Computed values

r2SCAN+U run on SrFe(SeO4)2 (P-1, #2) finished: V/N = 13.0 A^3/atom
r2SCAN+rVV10 run on Na2MnZr2Te6 (C2/m, #12) finished: V/N = 30.1 A^3/atom
r2SCAN+rVV10 run on CaCd3Br8 (R-3m, #166) finished: V/N = 29.6 A^3/atom
r2SCAN+U run on Ba4NiTa10O30 (C2, #5) finished: V/N = 13.4 A^3/atom
r2SCAN+rVV10 run on PuOCl (R-3m, #166) finished: V/N = 20.9 A^3/atom; vs experiment: PuOCl (P4/nmm): volume 18.22 Å³/atom (diffraction)
r2SCAN run on La8In (C2/m, #12) finished: V/N = 35.0 A^3/atom
r2SCAN run on GeP4 (P21/c, #14) finished: V/N = 19.8 A^3/atom
r2SCAN+U+rVV10 run on TlMnFeCl5 (P-1, #2) finished: V/N = 24.9 A^3/atom
r2SCAN+rVV10 run on Sr2PrPaBi4 (P2/m, #10) finished: V/N = 35.7 A^3/atom
r2SCAN run on Na3GaCr2S6 (C2/m, #12) finished: V/N = 18.1 A^3/atom
r2SCAN+rVV10 run on RbAgCu2Br4 (I222, #23) finished: V/N = 28.6 A^3/atom
r2SCAN run on Rb3BaZn2F9 (P-3m1, #164) finished: V/N = 17.1 A^3/atom
r2SCAN run on MgMnPt2 (Cmmm, #65) finished: V/N = 15.1 A^3/atom
r2SCAN+U run on K2Ni(CO3)(PO4) (P21/m, #11) finished: V/N = 14.5 A^3/atom
r2SCAN run on IrPtCuAl (F-43m, #216) finished: V/N = 13.4 A^3/atom
r2SCAN run on Y2Pd5Zn5 (Pmmm) finished: V/N = 17.0 A^3/atom
r2SCAN+U+rVV10 run on Cs2WOCl5 (I4mm, #107) finished: V/N = 28.7 A^3/atom
r2SCAN+rVV10 run on FeAs2O (Pmc21, #26) finished: V/N = 19.1 A^3/atom
r2SCAN run on Mg3GaAl (Immm) finished: V/N = 20.2 A^3/atom
r2SCAN run on KBi3O4Cl2 (Amm2, #38) finished: V/N = 19.7 A^3/atom
r2SCAN+rVV10 run on SrCe5P6 (C2/m) finished: V/N = 26.0 A^3/atom
r2SCAN run on Nb2Mn5AlB2 (P4/mbm, #127) finished: V/N = 11.8 A^3/atom
r2SCAN run on ZrNbNiSi2 (C2/m, #12) finished: V/N = 15.1 A^3/atom
r2SCAN run on NaGd(NH2)4 (C2/c, #15) finished: V/N = 9.9 A^3/atom
r2SCAN run on Sc5Pt4Au (P4/mmm, #123) finished: V/N = 18.0 A^3/atom
r2SCAN run on Ca3Ni2Pt7 (R-3m, #166) finished: V/N = 17.5 A^3/atom
r2SCAN+U run on Ag2Mn3O8 (C2/m, #12) finished: V/N = 11.3 A^3/atom
r2SCAN run on NdIr2B2 (Fddd) finished: V/N = 15.0 A^3/atom
r2SCAN+rVV10 run on CaHfSe3 (P63/mmc) finished: V/N = 26.3 A^3/atom
r2SCAN run on Sc5TiAu4 (P4/mmm) finished: V/N = 19.8 A^3/atom
r2SCAN run on YAgSe2 (P-421m, #113) finished: V/N = 24.6 A^3/atom
r2SCAN run on Mg2PdGa8 (P4/mmm, #123) finished: V/N = 17.6 A^3/atom